Simulation summary

ordered In0.75Ga0.125Al0.125N (space group P3m1), under biaxial strain of +3% in the (0001) plane / HSE06@PBE / calculated band gap 1.23 eV
ordered Sn0.4Ge0.2Si0.4 (space group Imm2), uniaxial strain ∥ [100]: +2.4% / BLYP / calculated band gap 0.00 eV
V2WNb2C5 (space group R-3m) / DFT-PBE / calculated band gap 0.00 eV
matlockite-type BaFCl (space group P4/nmm), under biaxial strain of +1.6% in the (001) plane / HSE06@PBE / calculated band gap 6.94 eV
WSSe (space group R3m) / optB88-vdW / calculated band gap 0.98 eV; vs experimental value: WSSe (R3m): optical gap = 1.84 eV (film, 1 layer, photoluminescence band centre)
In2TlScI6 (space group Fm-3m), at 8 GPa / DFT-PBEsol / calculated band gap 0.91 eV
SrCdO2 (space group P4/mmm) / r2SCAN+rVV10 / calculated band gap 0.00 eV
SnGe2Te3 (space group P4/mmm), P = 6 GPa / DFT-r2SCAN / calculated band gap 0.00 eV
Mg6SiSnGe (space group Imm2), under biaxial strain of +1.6% in the (010) plane / DFT-PBEsol / calculated band gap 0.00 eV
ordered Cd0.5Zn0.5O (space group P-4m2), +1.5% axial strain along [100] at fixed cross-section / revPBE+D3 / calculated band gap 0.20 eV
Ge2BiGaTe5 (space group P3m1), under biaxial strain of -4.5% in the (0001) plane / DFT (LDA) / calculated band gap 0.00 eV
InAlPI (space group P4mm), at the lattice parameters of InGaPI / SCAN / calculated band gap 0.00 eV
ordered In0.5Sc0.5N (space group P3m1), under biaxial strain of -1% in the (0001) plane / PBE0 / calculated band gap 3.22 eV
Na4TiP2O9 (space group Cmme), uniaxial strain ∥ [001]: -1% / DFT-r2SCAN / calculated band gap 3.24 eV
ScSbSe2Te (space group R3m) / DFT-PBEsol / calculated band gap 0.24 eV
Cs2Ni3P2I2 (space group Fmm2) / DFT-r2SCAN / calculated band gap 1.44 eV
GeSnSSe3, sheet / DFT-PBEsol / calculated band gap 0.23 eV
BaCaTi2O6 (space group R3m), on the lattice of BaSrTi2O6 / r2SCAN0 / calculated band gap 4.85 eV
Ga2AlSb3 (space group Imm2) / GW (G0W0 from PBEsol) / calculated band gap 0.78 eV
ordered W0.5Mo0.5S2, two-dimensional crystal / DFT-r2SCAN / calculated band gap 1.79 eV
Al2CS (space group R3m) / HSE06@PBE / calculated band gap 1.77 eV
Hf3SnO8 (space group P-4m2) / GW (G0W0 from PBE) / calculated band gap 4.00 eV
GdOBr (space group P4/nmm), -3% biaxial strain in the (001) plane, other dimensions held / PBE+D3(BJ) / calculated band gap 2.90 eV
KLaTi2O6 (space group I-42m) / DFT-HSE06 / calculated band gap 3.40 eV